| Formula | Space group | System | Method | Remark | Result | observed |
|---|---|---|---|---|---|---|
| Pb₃Ni₂O₅ (lead nickel oxide) | Cmmm, No. 65 | - | GGA-PBEsol | - | magnetization M 0.1 μB per atom | - |
| Ba₂Cu₂PAs | P6̄m2, No. 187 | under biaxial strain of +3% in the (101̄0) plane, other dimensions fixed | SCAN+rVV10 | - | electronic density of states near the Fermi level (within about 0.2 eV) 0.118 states/eV per atom | - |
| FePbGe (iron lead germanide) | Pbcm, No. 57 | - | MACE-MPA-0 (machine-learned potential) | - | isotropic aggregate V_S 1.529 km/s; Debye temperature Θ_D from the average sound velocity 191.6 K | - |
| Ag₇Al intermetallic | P1̄, No. 2 | - | HSE | - | electronic density of states near the Fermi level (within about 0.2 eV) 0.223 states/eV per atom | - |
| In2PAs | P-4m2 | - | r²SCAN | without LO-TO splitting | highest optical phonon frequency at Γ 297 1/cm | - |
| Nb₂CoAl₄ intermetallic | Cm, No. 8 | FM state | DFT-LDA | - | calculated energy gap 0.0 eV | - |
| SrB₂PbO₆ | R3̄, No. 148 | - | GGA-PBEsol | - | ΔH_f -2.2 eV atom⁻¹ | - |
| La2Ru2CPb2 | C2/m | at 0.5 GPa | r²SCAN | - | maximum distance from C to its first-shell neighbors 1.855 Å; ΔV/V_0 -0.633 % | - |
| palmierite-type Ba₃Nb₂O₈ | R3̄m, No. 166 | at p = 1.5 GPa | SevenNet-l3i5 (machine-learned potential) | - | V/N 18 Å^3/atom | Ba3Nb2O8 (R-3m) at ambient pressure: volume 17.29 Å³/atom (diffraction) |
| HfZrO₂Se₂ | Pmm2, No. 25 | at p = 2.5 GPa | PET-MAD-S 1.6+D3(BJ) (machine-learned potential) | - | V/N 19 Å^3/atom | - |
| Nb2CoIrNi8 | P-4m2 | - | GGA-PBEsol | doubtful: two programs disagree under PBEsol | magnetization M 0.2 μB per atom | - |
| Mg₂Sc₂Pd₃Pt₉ intermetallic | Cm, No. 8 | Cm ordered phase, 33% dissimilar pairs | BEEF-vdW | - | electronic density of states near the Fermi level (within about 0.4 eV) 0.775 states/eV per atom | - |
| Sc₂N (scandium nitride) | P6₃mc, No. 186 | - | r²SCAN | - | V/N 16 Å^3/atom | - |
| ZrGeO4 | Cmmm | - | GGA-PBEsol | - | effective mass of electrons 0.37 m_0 | - |
| La3TiSb5 | P63/mcm | -3% uniaxial strain along [11-20] | HSEsol | - | calculated energy gap 0.0 eV | - |
| TlPtAsO₆ | P312, No. 149 | - | MACE-MPA-0 (machine-learned potential) | - | elastic constant C44 31.06 GPa; Poisson's ratio from the Hill-averaged bulk and shear moduli 0.303; isotropic aggregate V_P 4.381 km/s; isotropic aggregate V_S 2.329 km/s; Debye temperature Θ_D from the average sound velocity 334.4 K | - |
| Na₂CuSnCl₆ (sodium copper tin chloride) | R3, No. 146 | - | WC | - | ΔH_f -1.4 eV atom⁻¹ | - |
| CaCdCu4O6 | Pmm2 | +0.5% biaxial strain in the (001) plane | vdW-DF-cx | - | electronic density of states near the Fermi level (within about 0.4 eV) 0.295 states/eV per atom | - |
| Mn2Ti2CSi2 | I4/mmm | - | PBEsol+SOC | - | electronic density of states near the Fermi level (within about 0.2 eV) 0.742 states/eV per atom; maximum spin magnetic moment on a single atom 0.832 Bohr magnetons; magnitude of the largest atomic orbital magnetic moment 0.006 Bohr magnetons | - |
| Au₆In₅ intermetallic | C2/m, No. 12 | under uniaxial strain of -3% in the [100] direction | r²SCAN | - | electronic density of states near the Fermi level (within about 0.4 eV) 0.320 states/eV per atom; strain energy 3.737 meV/atom; axial stress under uniaxial loading (tensile positive) -1.946 GPa | - |
| Cd₃SnO (cadmium tin oxide) | Pm3̄m, No. 221 | - | GGA-PBEsol | - | electronic density of states near the Fermi level (within about 0.2 eV) 0.398 states/eV per atom; elastic constant C11 85.43 GPa; elastic constant C12 68.58 GPa; elastic constant C44 -6.16 GPa | - |
| Pd9AgBi2 | P4/mmm | at 6 GPa | vdW-DF-C09 | - | electronic density of states near the Fermi level (within about 0.4 eV) 0.628 states/eV per atom | - |
| GaNbO₄ (gallium niobium oxide) | P2/c, No. 13 | - | TPSS | doubtful | hole eff. mass (directional harmonic avg.) 2.096 m_0 | - |
| CrSnS₂ (chromium tin sulfide) | R3̄m, No. 166 | all spins aligned parallel | GGA-PBEsol | - | V/N 20 Å^3/atom | - |
| LaMn₂SiN | Cmcm, No. 63 | under uniaxial strain of +0.75% in the [100] direction | r²SCAN | - | maximum spin magnetic moment on a single atom 3.476 Bohr magnetons; strain energy 0.455 meV/atom; axial stress under uniaxial loading (tensile positive) 1.147 GPa | - |
| VRh | P4/mmm | at 9 GPa | HSE | - | electronic density of states near the Fermi level (within about 0.2 eV) 0.746 states/eV per atom; mean magnitude of the group velocity on the Fermi surface 6.187 10⁵ m/s | - |
| ordered In₀.₈Ga₀.₂N | I4̄, No. 82 | - | SevenNet-l3i5+D3(BJ) (machine-learned potential) | - | elastic constant C44 81.17 GPa; Poisson's ratio from the Hill-averaged bulk and shear moduli 0.331; hardness (Vickers, empirical estimate) 8.037 GPa; isotropic aggregate V_P 5.616 km/s; isotropic aggregate V_S 2.820 km/s; Debye temperature Θ_D from the average sound velocity 383.0 K | - |
| Zr₂WGe₂ (zirconium tungsten germanide) | P4/mbm, No. 127 | - | PET-MAD-S 1.6 (machine-learned potential) | without LO-TO splitting | highest optical phonon frequency at Γ 281 1/cm | - |
| SrPdAs (strontium palladium arsenide) | P6̄m2, No. 187 | in the BaPdAs lattice | PET-MAD-S 1.6 (machine-learned potential) | - | G_H 22.02 GPa; isotropic Young's modulus in the Voigt–Reuss–Hill (VRH) scheme 57.75 GPa; elastic constant C11 105.3 GPa; elastic constant C12 64.01 GPa; elastic constant C13 18.46 GPa; elastic constant C33 72.53 GPa | - |
| Ir₄Co₅Ni intermetallic | P6̄m2, No. 187 | - | GGA-PBEsol | - | ΔH_f 0.1 eV atom⁻¹ | - |
| Zn5CdSiO8 | Immm | - | GGA-PBEsol | - | ΔH_f -1.6 eV atom⁻¹ | - |
| Ti₄W₅ intermetallic | P3̄m1, No. 164 | - | PET-OMAD-S (machine-learned potential) | - | elastic constant C44 28.02 GPa; Poisson's ratio from the Hill-averaged bulk and shear moduli 0.412; isotropic aggregate V_P 4.203 km/s; isotropic aggregate V_S 1.624 km/s; Debye temperature Θ_D from the average sound velocity 219.5 K | - |